Simulation summary

IrCo$_{2}$NiAl$_{4}$ (Pmm2, #25) | PBEsol | net magnetization 0.04 μ_B/atom
MgVCrO$_{4}$ (Imma, #74) | PBEsol | net magnetization 0.14 μ_B/atom
Hf$_{4}$VN$_{3}$ (P6$_{3}$/mmc, #194), at the lattice parameters of Hf$_{4}$AlN$_{3}$ | PBEsol | net magnetization 0.19 μ_B/atom
CoNiB (Fmmm, #69) | PBE | net magnetization 0.20 μ_B/atom
ordered Fe$_{2}$In$_{0.5}$Al$_{0.5}$B$_{2}$ (Cmmm, #65) | LAK (remark: not the ground state) | net magnetization 0.62 μ_B/atom
Ta3FeS6 (P6322) | HSE06 | net magnetization 0.11 μ_B/atom
LaTiAl2O6 (P4/mmm) | PBE | net magnetization 0.10 μ_B/atom
Co5MnO12 (C2/m) | r2SCAN | net magnetization 0.44 μ_B/atom
TiHf2NbO8 (P2), -0.75% uniaxial strain along [010] | r2SCAN | net magnetization 0.08 μ_B/atom
ordered VS$_{1.5}$Se$_{0.5}$ (P-6m2, #187), +3% (0001) biaxial strain, out-of-plane dimension fixed | PBE+D3(BJ) | net magnetization 0.28 μ_B/atom
Sr$_{2}$NiMoO$_{6}$ (I4/m, #87), ε_[100] = +3%, uniaxial | LDA+U | net magnetization 0.20 μ_B/atom
Li$_{4}$RuIrO$_{6}$ (C2, #5), +2.4% (010) biaxial strain | PBEsol | net magnetization 0.25 μ_B/atom
RuFeO$_{2}$F$_{2}$ (C2/c, #15) | PBE+U | net magnetization 0.00 μ_B/atom
LiAg3Ir2O6 (C2/m), -3% uniaxial strain along [010], other dimensions held | PBEsol | net magnetization 0.00 μ_B/atom
ordered MnP$_{0.5}$As$_{0.5}$ (P-6m2, #187) | PBE | net magnetization 1.23 μ_B/atom
Fe$_{7}$Co$_{5}$Ni$_{2}$ (P2/m, #10), ε_[001] = -1%, uniaxial | PBEsol | net magnetization 2.05 μ_B/atom
Mn$_{3}$Ni$_{2}$AgP$_{3}$ (Amm2, #38), +1.6% (001) biaxial strain | RPBE | net magnetization 0.78 μ_B/atom
Li$_{2}$CrF$_{6}$ (P4$_{2}$/mnm, #136), ε_[001] = -0.5%, uniaxial | PBEsol | net magnetization 0.22 μ_B/atom
hcp Co (P6$_{3}$/mmc, #194) | PBE | net magnetization 1.58 μ_B/atom [measured: saturation moment per atom 1.71 μB (298 K)]
RuCoPdNi (Pmmm, #47), -1.5% (001) biaxial strain | PBEsol | net magnetization 0.97 μ_B/atom
NaFeO2 (C2/m), +2% uniaxial strain along [001] | PBEsol | net magnetization 0.00 μ_B/atom [measured: unstrained NaFeO2 (R-3m): saturation moment per atom 1.25 μB (in a saturating field, pulsed-field magnetization to 25 T)]
TiMoHf$_{2}$ (Fm-3m, #225) | PBE (remark: doubtful) | net magnetization 0.43 μ_B/atom
ReMoS$_{3}$Se (P3m1, #156) | r2SCAN | net magnetization 0.13 μ_B/atom
Ni$_{2}$Cu$_{3}$ (R-3m, #166), ε_[0001] = +3%, uniaxial | r2SCAN (remark: doubtful) | net magnetization 0.14 μ_B/atom
Hg$_{2}$MnNiF$_{10}$ (P2$_{1}$/c, #14) | r2SCAN | net magnetization 0.36 μ_B/atom
La$_{3}$FePbO$_{8}$ (Cmcm, #63) | r2SCAN | net magnetization 0.39 μ_B/atom
FePtNi$_{4}$ (P3m1, #156), -0.5% (0001) biaxial strain | PBEsol | net magnetization 0.88 μ_B/atom
Fe$_{7}$Pd (Cmmm, #65), ε_[100] = +2%, uniaxial | PBE | net magnetization 2.17 μ_B/atom
Rh$_{5}$Co$_{2}$Zn$_{5}$C$_{3}$ (Pmma, #51) | PBE | net magnetization 0.00 μ_B/atom
SrVO$_{3}$ (Pm-3m, #221), at the lattice parameters of SrMoO$_{3}$ | PW91 | net magnetization 0.09 μ_B/atom
tetragonal La$_{2}$CoO$_{4}$ (I4/mmm, #139), (110)-layered antiferromagnetic order | PBE | net magnetization 0.00 μ_B/atom
Li3NiIrO5 (P-1) | PBE+U | net magnetization 0.00 μ_B/atom